Computed values

Crystal & Space group & Case & Method & Result & experiment \\
\hline
molybdenum aluminum tin carbide (Mo4AlSnC2) & P-6m2, hexagonal & with the lattice vectors of Nb4AlSnC2 & DFT-LDA & average DOS within approximately ±0.2 eV of the Fermi level 0.730 states/eV per atom & - \\
orthorhombic RuB2 & - & (100) biaxial strain, ε = -1% & DFT (PBEsol) & average DOS within approximately ±0.2 eV of the Fermi level 0.227 states/eV per atom; E_strain 3.799 meV per atom; mean in-plane normal stress in the tension-positive convention -6.814 GPa & - \\
PtPbBiO6 & P312 & - & DFT (PBEsol) & average DOS within approximately ±0.2 eV of the Fermi level 0.360 states/eV per atom & - \\
CsVTe3 & C2221 & - & DFT-LDA & average DOS within approximately ±0.2 eV of the Fermi level 0.281 states/eV per atom & - \\
PbGe2Si5 & R3m, rhombohedral & - & DFT-LDA & average DOS within approximately ±0.2 eV of the Fermi level 0.110 states/eV per atom & - \\
titanium iridium phosphide (TiIr5P) & P4/mmm, tetragonal & - & DFT-LDA & average DOS within approximately ±0.2 eV of the Fermi level 0.523 states/eV per atom & - \\
hafnium tantalum platinum selenide (HfTaPtSe6) & P3m1, trigonal & - & DFT-LDA & average DOS within approximately ±0.2 eV of the Fermi level 0.293 states/eV per atom & - \\
MnCo3 & Pm-3m & - & OFR2 & average DOS within approximately ±0.2 eV of the Fermi level 1.558 states/eV per atom; average v_F 2.483 10⁵ m/s; DOS spin polarization near E_F -0.71 %; largest on-site spin moment 2.188 Bohr magnetons & Co0.75Mn0.25 (alloy, Fm-3m): ordered moment = 0.6 μB (for Co, average moment) \\
NbCo2Cu & Fm-3m & - & DFT-LDA & average DOS within approximately ±0.2 eV of the Fermi level 0.393 states/eV per atom; average v_F 3.475 10⁵ m/s & - \\
W2MoAl & Ama2 & - & HSE12+SOC & average DOS within approximately ±0.2 eV of the Fermi level 0.328 states/eV per atom & - \\
TiZrCSe & R3m, rhombohedral & - & AM05 & average DOS within approximately ±0.2 eV of the Fermi level 0.170 states/eV per atom; average v_F 3.402 10⁵ m/s & - \\
Al3SbSe2 & Immm, orthorhombic & under 0.5 GPa pressure & DFT (PBEsol) & average DOS within approximately ±0.2 eV of the Fermi level 0.283 states/eV per atom & - \\